DFT results

1. In3AgSb2Te2 in P-4m2, No. 115: SevenNet-0 (machine-learned potential) volume 36.0 Å³/atom
2. MnNi7 in Fm-3m: r2SCAN+rVV10 magnetic moment per atom 1.05 μB/atom
3. ScBC in P6_3/mmc, No. 194: r²SCAN ΔEf -0.71 eV atom⁻¹
4. L12 TaIr3 in Pm-3m, at 4 GPa: HSE (remark: without LO-TO splitting) maximum zone-center phonon frequency (no LO-TO splitting) 193 cm^-1
5. Ca2Pb3O8 in C2/m, at 15 GPa: r²SCAN lowest Γ-point phonon frequency excluding acoustic modes (imaginary reported as negative) 65.38 cm^-1, mean high-frequency relative permittivity 4.156, mean long-wavelength refractive index 2.039
6. Hf3ZrC2N2 in P4mm: SCAN density of states within about 0.2 eV of the Fermi energy 0.183 states/eV per atom
7. gold cadmium tin selenide (Au2CdSnSe4) in I-42m, No. 121: SevenNet-l3i5 (machine-learned potential) (remark: without LO-TO splitting) maximum zone-center phonon frequency (no LO-TO splitting) 171 cm^-1
8. CaSF in C2/m, No. 12: DFT-LDA incompressibility 73 GPa
9. K2ScBiTe4 in P2/m: AM05 volume 34.3 Å³/atom
10. magnesium cadmium oxide (Mg3CdO4) in P-6m2, No. 187: GGA-PBEsol polycrystalline shear modulus in the Voigt-Reuss-Hill approximation 41.41 GPa, Young's modulus (Voigt–Reuss–Hill average) 111.8 GPa, C11 164.0 GPa, C12 126.4 GPa, C13 82.28 GPa
11. MgPdAgIn in F-43m: HSE calculated band gap 0.00 eV
12. lanthanum manganese bismuth oxide (LaMnBiO6) in P312, No. 149: r²SCAN (remark: not the ground state; without LO-TO splitting) maximum zone-center phonon frequency (no LO-TO splitting) 644 cm^-1
13. Cr2RuIr5 in I4/mmm: r²SCAN (remark: doubtful) magnetic moment per atom 0.27 μB/atom
14. HfAuCuZn intermetallic in F-43m, No. 216: PET-OMat-S (machine-learned potential) (remark: without LO-TO splitting) maximum zone-center phonon frequency (no LO-TO splitting) 148 cm^-1
15. TaMo3 intermetallic in Immm, No. 71, +1.5% shear deformation between [010] and [001]: GGA-PBEsol lowest Γ-point phonon frequency excluding acoustic modes (imaginary reported as negative) 165.6 cm^-1
16. MgHg4Se4Te in Imm2, No. 44: PET-OMat-S (machine-learned potential) (remark: without LO-TO splitting) maximum zone-center phonon frequency (no LO-TO splitting) 264 cm^-1
17. Ti2RuZn intermetallic in P4/mmm, No. 123: r²SCAN density of states within about 0.2 eV of the Fermi energy 0.401 states/eV per atom, average vF 3.149 10⁵ m/s, unscreened plasma energy averaged over polarisation directions 2.982 eV, in-plane Drude plasma frequency 2.821 eV, free-carrier plasma energy in the c direction 3.279 eV, ρ0λ averaged over transport directions 22.49 10⁻¹⁶ Ω m²
18. Al3CuNiAuY3 in P-6, No. 174: WC density of states within about 0.2 eV of the Fermi energy 0.732 states/eV per atom
19. Sr5Al in R32: DFT-LDA (remark: doubtful: it includes the strain energy of another functional's geometry) ΔEf 0.13 eV atom⁻¹
20. B2PAs in P-4m2, No. 115, +1.5% biaxial strain parallel to (100): PET-OMat-S (machine-learned potential) lowest Γ-point phonon frequency excluding acoustic modes (imaginary reported as negative) 252.2 cm^-1
21. magnesium vanadium oxide (MgVO2) in C2/m, No. 12, +2% strain along the [100] axis, no transverse cell relaxation: HSE magnetic moment per atom 0.00 μB/atom
22. Ag2CdGeS4 in I-4: GGA-PBEsol (remark: without LO-TO splitting) maximum zone-center phonon frequency (no LO-TO splitting) 357 cm^-1
23. AlGaTeS in P3m1, No. 156, -0.8% biaxial strain parallel to (0001): HSE06+D3(BJ) calculated band gap 1.49 eV
24. NH4Br in Imm2, No. 44: GGA-PBEsol (remark: doubtful: two programs disagree under PBEsol) volume 14.2 Å³/atom; vs expt.: NH4Br (P-43m): volume = 10.67 Å³/atom (diffraction)
25. mercury zinc selenide (HgZnSe2) in P3m1, No. 156, cell parameters taken from HgZnS2: Stillinger-Weber (force field) (remark: without LO-TO splitting) maximum zone-center phonon frequency (no LO-TO splitting) 360 cm^-1
26. Nb5Pt in Cmmm: PET-OMat-S (machine-learned potential) volume 17.8 Å³/atom
27. cesium rubidium bromide (CsRb2Br3) in P-3m1, No. 164: DFT-LDA (remark: without LO-TO splitting) maximum zone-center phonon frequency (no LO-TO splitting) 116 cm^-1
28. Ag2SnS2Te in Cmc21: HSE ΔEf -0.28 eV atom⁻¹
29. ZnBaOSe in P3m1, No. 156: r²SCAN lowest Γ-point phonon frequency excluding acoustic modes (imaginary reported as negative) 75.01 cm^-1, κl,avg (300 K) 3.391 W/(m·K), κ_lat ⊥ c at 300 K 3.664 W/(m·K), κL along the c axis at 300 K 2.845 W/(m·K), average lattice thermal conductivity of the isotopically pure crystal at 300 K 3.420 W/(m·K)
30. barium nickel selenide (BaNiSe3) in P6_3/mmc, No. 194: PET-OMAD-S (machine-learned potential) lowest Γ-point phonon frequency excluding acoustic modes (imaginary reported as negative) 36.06 cm^-1
31. potassium thallium sulfide (KTlS5) in Cm, No. 8, cell parameters taken from RbTlS5: DD-PBE0 calculated lowest direct band-gap energy E_dir 3.196 eV
32. beryllium gallium aluminum selenide (BeGaAlSe4) in I-4, No. 82: B3LYP+SOC volume 23.6 Å³/atom